Calculated properties

Crystal; Symmetry; Case; Theory; Result; measured
spinel Rh2ZnO4; -; -; r2SCAN+rVV10; atomic volume 11 Å^3/atom; volume = 11.12 Å³/atom (diffraction)
AgBeBO3; P1; -; r2SCAN+rVV10; bulk elastic modulus 98 GPa; -
C14 Be2W; P6_3/mmc, no. 194; NSP calculation; r2SCAN meta-GGA; formation energy -0.3 eV per atom; -
Th5Si3N; P6_3/mcm, no. 193; compare: mixture; RPBE; "volume calculated with the RPBE functional 24.08 Å^3/atom; RPBE formation energy -0.787 eV per atom"; -
indium niobium fluoride (InNbF6); R-3, no. 148; -; r2SCAN meta-GGA; atomic volume 16 Å^3/atom; -
beryllium nickel nitride (Be4Ni2N3); P-3m1, no. 164; -; DFT (PBE); theoretical Eg 0.0 eV; -
cesium molybdenum selenide (CsMo3Se3); P6_3/m, no. 176; -; DFT (PBE); atomic volume 27 Å^3/atom; -
InTeF7; P2_1, no. 4; -; r2SCAN+rVV10; atomic volume 15 Å^3/atom; -
cobalt iron vanadium oxide (CoFeVO5); C2/c, no. 15; element: Co; PBEsol+U+V (U and V by linear response); maximum local magnetic moment (PBEsol+U+V) 3.89 Bohr magnetons; -
sodium chromium vanadium fluoride (NaCrVF6); R3, no. 146; -; r2SCAN+U; atomic volume 13 Å^3/atom; -
Sr7V2O10; I4/mmm; -; r2SCAN+U; "maximum on-site magnetic moment 1.40 Bohr magnetons; magnetic polarization J 0.00 T; absolute value of the spin polarization at EF 0.0 %; energy advantage of parallel spin alignment over the best alternative arrangement -7.1 meV per magnetic atom"; -
lead hafnium oxide (PbHfO3); R3c, no. 161; -; HSE06 hybrid DFT; magnetization M 0.0 μB/atom; -
Ni3TeO6; R-3, no. 148; -; r2SCANh; "maximum on-site magnetic moment 1.71 Bohr magnetons; magnetic polarization J 0.00 T; energy advantage of parallel spin alignment over the best alternative arrangement -5 meV per magnetic atom"; Ni3TeO6 (R3): ordered moment = 2.03 μB (for Ni, neutron powder diffraction)
Mo4NbSiB2; I4/mcm, no. 140; -; r2SCAN meta-GGA; magnetization M 0.0 μB/atom; -
MgAl3; Pm-3m; -; r2SCAN meta-GGA; "mass density 2.53 g cm⁻³; formation energy with respect to competing phases 16 meV/atom; E_coh per atom 3.11 eV per atom; electronic density of states at the Fermi level N(EF) 0.33 per eV per atom"; -
lithium calcium vanadium fluoride (Li2Ca3V2F12); C2/m, no. 12; -; r2SCAN+U; atomic volume 14 Å^3/atom; -
InRbTeSe; Imm2, no. 44; -; HSE06 hybrid DFT; theoretical Eg 0.9 eV; -
AlYCO; P6_3mc, no. 186; -; HSE06 hybrid DFT; theoretical smallest valence-to-conduction band separation at the same k-point 3.12 eV; -
Pt4Si3P2S3; R3, no. 146; -; the learned potential PET-MAD, at its own relaxed structure and not DFT's; "equilibrium volume predicted by a machine-learned interatomic potential 16.21 Å^3/atom; formation energy from a machine learning potential at its own optimized geometries -0.806 eV per atom; MLIP energy above competing phases (MLIP-relaxed structures) 9 meV/atom"; -
rubidium lithium sulfide (RbLiS); P2_13, no. 198; -; r2SCAN meta-GGA; "mass density 2.75 g cm⁻³; E_coh per atom 3.10 eV per atom"; -
scheelite-type MoSrO4; -; -; HSE06 hybrid DFT; theoretical smallest valence-to-conduction band separation at the same k-point 5.23 eV; -
CrK3OF5; P-1, no. 2; -; r2SCAN+U; "mass density 2.85 g cm⁻³; formation energy with respect to competing phases 105 meV/atom"; -
AlGeSbO6; P312, no. 149; -; r2SCAN meta-GGA; atomic volume 10 Å^3/atom; -
sodium silver oxide (Na3AgO2); R-3c, no. 167; -; r2SCAN+rVV10; atomic volume 15 Å^3/atom; Na3AgO2 (Ibam): volume = 14.68 Å³/atom (diffraction)
chromium ruthenium oxide (Cr2RuO6); P4_2/mnm, no. 136; -; DFT (PBE); "mass density 5.56 g cm⁻³; formation energy with respect to competing phases 19 meV/atom; E_coh per atom 5.34 eV per atom; electronic density of states at the Fermi level N(EF) 0.46 per eV per atom"; -
Ca2FeIrO6; C2/m; -; r2SCAN meta-GGA; formation energy -2.1 eV per atom; -
iron hydride (FeH2); I4/mmm, no. 139; -; r2SCAN meta-GGA; formation energy 0.2 eV per atom; -
K-Ga compound KGa; Pnma, no. 62; -; r2SCAN meta-GGA; formation energy -0.1 eV per atom; -
cobalt iron oxide (CoFe3O6); Cm, no. 8; -; r2SCAN+U; magnetization M 0.1 μB/atom; -
potassium bismuth telluride (KBiTe2); R-3m, no. 166; -; HSE06 with spin-orbit coupling; theoretical Eg 0.8 eV; -
lithium tantalum sulfide (LiTaS3); Cmcm, no. 63; -; r2SCAN meta-GGA; "mass density 5.48 g cm⁻³; E_coh per atom 4.88 eV per atom"; -
cesium rubidium protactinium fluoride (CsRbPaF7); P2/c, no. 13; -; r2SCAN+rVV10; magnetization M 0.0 μB/atom; -